First-principles data

DFT (PBEsol) gives cubic O3SrTi (+2% uniaxial strain parallel to [110]) a theoretical Eg^dir of 2.054 eV. In experiments on unstrained O3SrTi (perovskite, Pm-3m), the smallest direct gap is 3.75 eV (ellipsometry).
DFT (PBEsol) gives Hf3O8Ti (space group C222, no. 21) a theoretical Eg^dir of 3.018 eV.
PBE0@PBE gives Al2CO (space group P-6m2) (at 6 GPa) a theoretical Eg^dir of 3.822 eV.
HSE06@PBE predicts that CaHf3LaLiO9 (space group P3m1, no. 156) has a theoretical Eg^dir of 5.849 eV.
DFT-LDA predicts that WMoS3Se (space group P3m1) (at 3 GPa) has a theoretical Eg^dir of 1.739 eV.
PBE0 gives BiGaS2Te (space group Imm2, no. 44) a theoretical Eg^dir of 2.722 eV.
GW (G0W0 from PBE) predicts that Al2AsP (space group P3m1, no. 156) has a theoretical Eg^dir of 2.568 eV.
mBJ gives As2GaIn (space group P3m1, no. 156) (-0.75% (11-20) biaxial strain) a theoretical Eg^dir of 0.593 eV. Experimentally, Ga0.5In0.5As (alloy, F-43m) has a band gap of 0.72 eV (polycrystal, 300 K, direct, n = 5e16 to 2.5e18 cm-3, photoconductivity).
DFT (PBE) gives CdSn3S4 (space group R-3m) (remark: doubtful: the gap is so narrow that the bands may be crossed or inverted) a theoretical Eg^dir of 0.087 eV.
DFT (PBE) gives a 2D slab of Bi4GeSnTe8 (isotropic in-plane strain of +1.2%) a theoretical Eg^dir of 0.934 eV.
r2SCAN+rVV10 predicts that AgCl6CsKLa (space group F-43m, no. 216) has a theoretical Eg^dir of 4.020 eV.
r2SCAN+rVV10 gives Ge2SbBiS5 (space group P3m1) a theoretical Eg^dir of 0.682 eV.
DFT-LDA gives BrClN2Th2 (space group P2_1/m, no. 11) (+1.5% (001) biaxial strain) a theoretical Eg^dir of 2.696 eV.
HSE06 hybrid DFT gives GeSi (space group Imm2, no. 44) a theoretical Eg^dir of 1.016 eV.
HSE06@PBE predicts that Ge3N8Si3 (space group Pm, no. 6) has a theoretical Eg^dir of 4.906 eV.
HSE06@PBE predicts that SnSiO4 (space group C2) (-1% uniaxial strain along [001]) has a theoretical Eg^dir of 4.682 eV.
HSE06@PBE predicts that AlGaO3 (space group Pmn2_1, no. 31) has a theoretical Eg^dir of 4.362 eV. Measurements on AlGaO3 (alloy, R-3c) find a band gap of 6.45 eV (film, XPS energy-loss onset).
HSE06 hybrid DFT predicts that GeSc4Te7 (space group P-3m1) has a theoretical Eg^dir of 1.801 eV.
AM05 predicts that Se (space group P3_121, no. 152) (+3% (0001) biaxial strain) has a theoretical Eg^dir of 0.788 eV. When unstrained Se (P3221) is measured, the smallest direct gap is 1.95 eV (at an unstated temperature).
DFT-LDA predicts that Cu2O2Sr (space group I4_1/amd, no. 141) (+2% (001) biaxial strain) has a theoretical Eg^dir of 1.807 eV. Experimentally, unstrained Cu2O2Sr (I41/amd) has a band gap of 3.3 eV (298 K).
r2SCAN meta-GGA predicts that BaCaO6Ti2 (space group Fm-3m, no. 225) (at the lattice parameters of BaSrTi2O6) has a theoretical Eg^dir of 2.201 eV.
PBE0@PBE gives CO2 (space group P43212) a theoretical Eg^dir of 10.02 eV.
DFT (PBEsol) gives MgO2Zn (space group P-4m2, no. 115) a theoretical Eg^dir of 1.890 eV. When MgO2Zn (alloy, P63mc) is measured, the band gap is 4.5 eV (film).
SCAN predicts that KO6ScZr2 (space group Pmm2, no. 25) has a theoretical Eg^dir of 3.896 eV.